Pb2SSnTe2 [P3m1, No. 156] by PET-OMat-S (machine-learned potential) → volume 31.8 Å³/atom
Cu2Ga3 [P-3m1, No. 164], ε_[0001] = +0.75%, uniaxial by PET-OMAD-S (machine-learned potential) → volume 14.9 Å³/atom
Ba6Ca3MgSr2 [Imm2, No. 44], ε_[100] = +0.75%, uniaxial by DFT-HSE06 → volume 54.1 Å³/atom
Rh5Ti [Cmmm, No. 65], ε_[001] = +2%, uniaxial by optB88-vdW → volume 14.3 Å³/atom
CaGeZn [P63/mmc, No. 194] by AM05 → volume 21.1 Å³/atom
wurtzite AlAs by PET-MAD-S 1.6 (machine-learned potential) → volume 22.9 Å³/atom; vs measured: AlAs (F-43m): volume = 22.67 Å³/atom (diffraction)
Sb4SiSnZn2 [I-4, No. 82] by PET-MAD-S 1.6 (machine-learned potential) → volume 29.4 Å³/atom
NiSiTa [F-43m, No. 216] by DFT-HSE06 → volume 14.8 Å³/atom
MgZn4S4Te [R3m] by DFT-PBEsol → volume 21.5 Å³/atom
Au5Ti [Cmmm, No. 65] by SevenNet-l3i5 (machine-learned potential) (remark: doubtful: it relaxed to a cell whose proportions differ from the given one's by over 8%) → volume 17.7 Å³/atom
Sc2SeS [R3m] by PET-OMat-S (machine-learned potential) → volume 19.2 Å³/atom
famatinite (Cu3S4Sb) by PET-MAD-S 1.6 (machine-learned potential) → volume 19.4 Å³/atom; vs measured: volume = 19.49 Å³/atom (diffraction)
CuC4N2H4Cl2 [C2/m, No. 12], at p = 6 GPa by r2SCAN+D4 → volume 9.7 Å³/atom; vs measured: CuC4N2H4Cl2 (C2/m) at ambient pressure: volume = 11.66 Å³/atom (293 K, diffraction)
Pt4S3Se [I-42m, No. 121] by DFT-r2SCAN → volume 19.4 Å³/atom
Ge3PbSi [Imm2, No. 44], ε_[010] = +3%, uniaxial by DFT-HSE06 → volume 25.8 Å³/atom
YAlF6 [Fm-3m] by PET-OMat-S (machine-learned potential) → volume 16.1 Å³/atom
AlGa2InSb4 [I-4, No. 82], ε_[110] = +3%, uniaxial by DFT-r2SCAN → volume 30.9 Å³/atom
KNbS2 [P-6m2, No. 187] by DFT-r2SCAN → volume 20.1 Å³/atom; vs measured: KNbS2 (P63/mmc): volume = 19.65 Å³/atom (diffraction)
AlAs5Ga2In2 [I-4m2, No. 119], +1.6% isotropic strain within the (001) plane by DFT-HSE06 → volume 25.4 Å³/atom
half-Heusler NiSbY by PET-OMat-S (machine-learned potential) → volume 21.4 Å³/atom; vs measured: volume = 20.96 Å³/atom (diffraction)
FeSi-type RuSi [P213, No. 198], +2.25% isotropic strain within the (001) plane by WC → volume 13.3 Å³/atom
Ca2LaO6Ta [R-3, No. 148] by DFT-HSE06 → volume 14.4 Å³/atom
CuS4V2 [Imm2, No. 44], at p = 5 GPa by HSEsol → volume 16.3 Å³/atom
Co2FeTa2V [C2/m, No. 12] by HSEsol → volume 12.5 Å³/atom
As4Ga3In [Pmm2, No. 25], -1% isotropic strain within the (010) plane by AM05 → volume 24.2 Å³/atom
AuMoRu [I4mm, No. 107] by optB88-vdW → volume 16.1 Å³/atom
MgScSi2 [P4/mmm] by DFT-PBEsol → volume 16.7 Å³/atom
NbPt3 [Pm-3m] by r2SCAN+SOC → volume 15.7 Å³/atom; vs measured: NbPt3 (P21/m): volume = 15.35 Å³/atom (diffraction)
I4KRb3 [Cmmm, No. 65] by DFT-PBEsol → volume 47.1 Å³/atom
Ag2BeSnTe4 [I-4, No. 82] by r2SCAN+D3(BJ) → volume 29.7 Å³/atom
L12 Al3Zr [Pm-3m, No. 221], at p = 3 GPa by r2SCAN+SOC → volume 16.6 Å³/atom; vs measured: Al3Zr (I4/mmm) at ambient pressure: volume = 17.26 Å³/atom (diffraction)
HfNb2Mn3 [P4/mmm] by DFT-r2SCAN → volume 14.6 Å³/atom